Calculated properties

1. C7H4Br2S (P21/m): HSE06+D3(BJ) volume 13.9 Å³ per atom
2. Ir₅NiCu₄ (P3m1): optB86b-vdW density of states within about 0.2 eV of the Fermi level 1.083 states/eV per atom
3. Nb₂CuAl₃ (R3̄m): HSE06 hybrid DFT bulk modulus 161 GPa
4. SrAlBi2 (P4/mmm): r2SCAN meta-GGA theoretical band gap 0.00 eV
5. ScMnCl5 (C2/c), spins up-up-down-down: HSEsol largest spin moment on one atom 4.275 μB, energy relative to the parallel start -1.055 meV per Mn atom
6. C₁₂H₁₀Cl₂ZnN₂O₄ (P1̄), lattice fixed to that of C₁₂H₁₀Cl₂HgN₂O₄: rVV10 theoretical band gap 2.34 eV
7. PtAg₅ (C2/m): r2SCAN meta-GGA (remark: doubtful: two programs disagree under PBEsol) volume 16.9 Å³ per atom
8. V₄MoGe₃ (I4/mcm): PET-MAD-S 1.6 (machine-learned potential) shear modulus (Hill average) 94.16 GPa, Young's modulus (Hill average) 239.3 GPa, elastic constant C11 342.4 GPa, elastic constant C12 103.8 GPa, elastic constant C13 95.20 GPa, elastic constant C33 297.6 GPa
9. Re₃Pb (P4mm), lattice fixed to that of Mn₃Pb: r2SCAN meta-GGA theoretical band gap 0.00 eV
10. dicobalt boride (Co₂B) (I4/mcm): PET-OMat-S (machine-learned potential) volume 8.7 Å³ per atom [expt.: volume 8.85 Å³/atom (diffraction)]
11. In₄Ga₃P₅Bi₂ (R3m): PET-OMat-S (machine-learned potential) (remark: without LO-TO splitting) top optical phonon 218 cm⁻¹
12. V₃Pt₅ (P4/mmm): r2SCAN meta-GGA volume 14.3 Å³ per atom
13. In3AlP2Sb2 (Cm): PET-MAD-S 1.6 (machine-learned potential) volume 28.5 Å³ per atom
14. Pb₃GeSn₂ (P3m1): mBEEF density of states within about 0.4 eV of the Fermi level 0.259 states/eV per atom
15. Pd₃Se₄ (Fd3̄m): MS2 density of states within about 0.4 eV of the Fermi level 0.484 states/eV per atom
16. In₇GaTe₃Se₅ (P3m1), under 1.5 GPa: PBEsol0 theoretical band gap 1.14 eV
17. AlSeF (P1̄): optPBE-vdW shear modulus (Hill average) 12.30 GPa, Young's modulus (Hill average) 31.73 GPa, Poisson's ratio (Hill average) 0.290
18. Sr₂ZrPt₃Sb₄ (P4̄m2), +2.4% biaxial strain parallel to (001): CHGNet 0.3.0 (machine-learned potential) (remark: doubtful: it relaxed to a cell whose proportions differ from the given one's by over 8%) energy relative to the unstrained cell 4.905 meV/atom, mean in-plane stress, positive in tension 1.278 GPa
19. Cr₃Ge (Pm3̄n), -4.5% biaxial strain parallel to (111): GGA-PBEsol energy relative to the unstrained cell 79.58 meV/atom, mean in-plane stress, positive in tension -25.05 GPa
20. CeScSi (I4/mmm): mBEEF (remark: doubtful: the cell isn't fully relaxed) net moment 0.69 μB per atom
21. InAl₃N₂As₂ (Cmm2): HSE06 hybrid DFT (remark: doubtful: it includes the strain energy of another functional's geometry) energy of formation -0.47 eV per atom
22. Zr₂NiAsP (P6₃/mmc): MACE-MPA-0 (machine-learned potential) shear modulus (Hill average) 91.60 GPa, Young's modulus (Hill average) 232.9 GPa, elastic constant C11 284.3 GPa, elastic constant C12 112.6 GPa, elastic constant C13 125.7 GPa, elastic constant C33 236.5 GPa
23. Sc₅Ge₃ (P6₃/mcm), +3% biaxial strain parallel to (0001): GGA-PBEsol (remark: doubtful: the average over energy may be far from the value at the Fermi level itself, and can even change the other way) density of states within about 0.4 eV of the Fermi level 0.761 states/eV per atom
24. Ruddlesden-Popper strontium orthotitanate: r2SCAN meta-GGA density 4.985 g/cm³, mean distance to the nearest neighbour 2.113 Å, lattice constant a 3.894 Å, lattice constant c 12.61 Å, mean distance from the Ti site to its 6 nearest neighbours 1.962 Å [expt.: density 4.7 g/cm³, a = 3.885, c = 12.59 Å (powder diffraction)]
25. Mo₆InSi (P4/mmm): PET-OMAD-S (machine-learned potential) elastic constant C44 92.15 GPa, Poisson's ratio (Hill average) 0.407, longitudinal speed of sound in a polycrystal 5.370 km/s, transverse speed of sound in a polycrystal 2.128 km/s, elastic Debye temperature 288.5 K
26. CH₃N₃O₂S (P1̄): HSE06+D3(BJ) theoretical smallest direct gap 5.759 eV
27. MnPt₆In (P4/mmm): MS-B86bl net moment 0.53 μB per atom
28. Ti4Co3IrP4 (P-43m): PET-OMat-S (machine-learned potential) longitudinal speed of sound in a polycrystal 6.738 km/s, transverse speed of sound in a polycrystal 3.694 km/s, elastic Debye temperature 506.2 K
29. KAg₃ZrSe₂S₂ (Cmm2), +2% biaxial strain parallel to (001): HSE06 hybrid DFT theoretical smallest direct gap 2.936 eV, hole mass (harmonic mean over directions) 0.834 m_e, energy relative to the unstrained cell 3.696 meV/atom, mean in-plane stress, positive in tension 1.041 GPa
30. C₃H₅N₉ (P1̄), under 1.5 GPa: HSE06+D3 theoretical smallest direct gap 4.617 eV
31. VCr7 (I4/mmm), at 2 GPa: HSE06 hybrid DFT density of states within about 0.2 eV of the Fermi level 0.426 states/eV per atom
32. Ba₂Ru₂O₇ (Fd3̄m): r2SCAN meta-GGA theoretical band gap 0.00 eV